Computed values

[DFT-PBE] cubic Ni₄SnBi₁₂ [Im3̄]: cell length a = 9.706 Å
[MACE-MPA-0 (machine-learned potential)] tetragonal Y₂CoGa₈ [P4/mmm], +1% axial strain in the [001] direction: cell volume per atom = 18.4 Å^3/atom
[SevenNet-l3i5 (machine-learned potential)] monoclinic Pd₂Ni₂SiGe₃ [Pm]: E_f = -0.41 eV/atom
[PET-OMat-S (machine-learned potential)] monoclinic ZrCS [C2/m], (001) plane strained biaxially by +2%: E(ε) − E(0) = 8.038 meV atom⁻¹, mean in-plane stress σ∥ (positive = tensile) = 4.042 GPa
[GFN1-xTB (tight binding)] trigonal SnGe₆Si [P3m1], -1.5% axial strain in the [0001] direction: computed bandgap energy = 0.00 eV
[PBE+U] EuCoO2 [Pbam]: cell length a = 5.611 Å, lattice constant b = 11.61 Å, lattice parameter c = 3.408 Å
[WC] cubic ZnTe [F4̄3m], +3.6% (001) biaxial strain, out-of-plane dimension fixed: orientationally averaged effective hole mass (harmonic average) = 0.121 m_0 [observed: unstrained ZnTe (F-43m): hole mass = 0.68 m_e]
[vdW-DF-C09] 21R-SiC [R3m], (0001) plane strained biaxially by +0.8%: orientationally averaged effective hole mass (harmonic average) = 0.620 m_0 [observed: unstrained SiC (phase not stated): hole mass = 1 m_e]
[DFT-PBE] trigonal RuMoCN [P3m1] (remark: doubtful: it includes the strain energy of another functional's geometry): E_f = -0.04 eV/atom
[DFT-r2SCAN] cubic ZrC [Fm3̄m], same cell size and shape as TaC: D(E) averaged from about 0.2 eV below to about 0.2 eV above EF = 0.122 states/eV per atom
[PET-OMat-S (machine-learned potential)] tetragonal CsLu₂CAs [P4mm]: lowest ω_opt(Γ) (< 0 if imaginary) = 43.47 cm-1
[GFN1-xTB (tight binding)] monoclinic Ga₂O₃: cell volume per atom = 11.2 Å^3/atom [observed: volume = 10.44 Å³/atom (273 K, diffraction)]
[DFT-PBEsol] cubic AlGa₃N₄ [P4̄3m], same cell size and shape as Sc₃AlN₄: avg. NN distance rNN = 2.028 Å, ⟨d⟩ from the Ga site to its 4 NNs = 2.064 Å
[DFT-PBE] orthorhombic MgAgN [Pnma], +0.8% axial strain in the [100] direction: D(E) averaged from about 0.4 eV below to about 0.4 eV above EF = 0.166 states/eV per atom
[DFT (LDA)] Th2Sb2SeS [P21/m], at 3 GPa: D(E) averaged from about 0.4 eV below to about 0.4 eV above EF = 0.574 states/eV per atom
[DFT-r2SCAN] hexagonal AuCoAs [P6̄2m], external pressure of 5 GPa: total magnetic moment per atom = 0.53 μB per atom